Computed values

HSE06 hybrid DFT predicts that In2Al2AsBi3 (space group No. 156) has a calculated energy gap of 0.00 eV.
vdW-DF2 gives MgSiN2 (space group No. 166) a mean density of states in a window of roughly ±0.2 eV centred on E_F of 0.061 states/eV per atom.
HSE06 hybrid DFT gives MgAg2SiS4 (space group No. 82) a Debye temperature from elastic constants of 266.5 K.
MACE-MPA-0 (machine-learned potential) gives Nb4V3WAl4 (space group No. 10) an average volume per atom of 16.1 Å^3/atom.
vdW-DF-C09 predicts that NaIBr6 (space group R-3) has a c33 of 33.64 GPa, a c44 of 8.82 GPa, a Poisson's ratio (Voigt–Reuss–Hill average) of 0.327, a longitudinal acoustic velocity (polycrystalline average) of 2.955 km s⁻¹, an isotropic aggregate V_S of 1.498 km s⁻¹ and a Debye temperature from elastic constants of 161.6 K.
SG4 gives La4In4SeS (space group C2/m) a heat of formation of -1.11 eV per atom.
r2SCAN meta-GGA gives Sc6AlN7 (space group R-3) an average volume per atom of 11.0 Å^3/atom.
r2SCAN+SOC predicts that nine-layer rhombohedral BaRuO3 (+1.6% uniaxial strain along [0001], other dimensions held) has a mean density of states in a window of roughly ±0.4 eV centred on E_F of 0.581 states/eV per atom, an E_strained − E_unstrained of 2.830 meV per atom and an axial stress under uniaxial loading (tensile positive) of 4.011 GPa.
DFT (PBEsol) gives RbAgZnS2 (space group No. 15) (remark: doubtful) an ε(0) of 13.5.
B1WC predicts that Cs2LiBiCl6 (space group No. 225) has an average volume per atom of 28.8 Å^3/atom.
PET-OMat-S (machine-learned potential) predicts that Ir2Mg3 (space group No. 164) has a lowest ω_opt(Γ) (< 0 if imaginary) of 79.42 cm^-1.
r2SCAN0 gives wurtzite ZnTe a calculated energy gap of 3.23 eV. Experimentally, ZnTe (P63mc) has a band gap of 2.3 eV (nanostructure, micro-photoluminescence of single nanowires at room temperature).
r2SCAN meta-GGA predicts that LuIr (space group No. 194) (-2.4% uniaxial strain along [0001]) has an average volume per atom of 21.5 Å^3/atom. Experimentally, unstrained LuIr (Pm-3m) has a volume of 18.50 Å³/atom (diffraction).
r2SCAN meta-GGA gives Sn3Si2C (space group No. 8) a calculated energy gap of 0.00 eV.
DFT (PBEsol) predicts that Ti2Rh (space group No. 139) (-2% uniaxial strain along [001]) has a lowest ω_opt(Γ) (< 0 if imaginary) of 178.8 cm^-1.
r2SCAN+rVV10+SOC predicts that LaRhPb3 (space group No. 107) has a mean density of states in a window of roughly ±0.2 eV centred on E_F of 0.337 states/eV per atom.
DFT-LDA gives InGeTe (space group No. 166) (on the lattice of InSnTe) a lowest ω_opt(Γ) (< 0 if imaginary) of 29.10 cm^-1.
AM05 gives MgLa4Zn (space group P4/mmm) a heat of formation of -0.10 eV per atom.
PET-OMat-S (machine-learned potential) gives SrCa5S2Se4 (space group No. 12) a heat of formation of -2.06 eV per atom.
DD-r2SCANH predicts that ZrSHCl (space group No. 160) (-2.4% uniaxial strain along [1-100]) has a calculated energy gap of 3.23 eV.
DFT (PBEsol) gives Ca2PtPd (space group No. 225) (remark: doubtful) a mean Fermi speed of 5.352 10⁵ m/s.
r2SCAN meta-GGA predicts that Co2P2SeS (space group P21) has an average electronic part of the relative permittivity of 18.13 and an orientationally averaged refractive index in the long-wavelength limit of 4.258.
HSE12s gives Cu2Ga2S3Se (space group No. 8) a calculated direct gap E_g,dir of 1.419 eV. As measured, CuGaS1.5Se0.5 (alloy, I-42d) has an optical gap of 2.14 eV (absorption).
HSE06 hybrid DFT gives Ta7Pt (space group No. 139) (-1.5% uniaxial strain along [100]) a calculated energy gap of 0.00 eV.